First-principles data

1. AlNaGe (P4/nmm, #129): SCAN longitudinal sound velocity 4.80 km s⁻¹, S-wave velocity VS 2.75 km s⁻¹, characteristic Debye temperature Θ 328 K
2. Na6Si3OS8 (P21/c, #14), structure relaxed at the r²SCAN level: GLLB-SC calculated minimum direct band gap 6.33 eV
3. Al5Co2 (P63/mmc, #194): MS2 cell length a 7.613 angstrom, unit cell dimension c 7.527 angstrom; vs measured: a = 7.656, c = 7.593 Å
4. γ-WBi2O6, structure relaxed at the r²SCAN level: CAM-B3LYP calculated band gap Eg 6.30 eV
5. Nb2CAs MAX phase: OFR2 elastic stiffness constant C33 371 GPa, elastic stiffness constant C44 173 GPa, elastic stiffness constant C66 112 GPa
6. Mo2S3 (P21/m, #11): r2SCAN volume 16.8 Å^3/atom; vs measured: volume = 16.48 Å³/atom (diffraction)
7. rutile TiO2 (P42/mnm, #136): B3LYP calculated band gap Eg 3.66 eV; vs measured: band gap = 3.05 eV (rutile, 298 K)
8. cubic Laves phase Al2La (Fd-3m, #227): r2SCAN+rVV10 elastic stiffness constant C33 150 GPa, elastic stiffness constant C44 43.7 GPa, elastic stiffness constant C66 43.7 GPa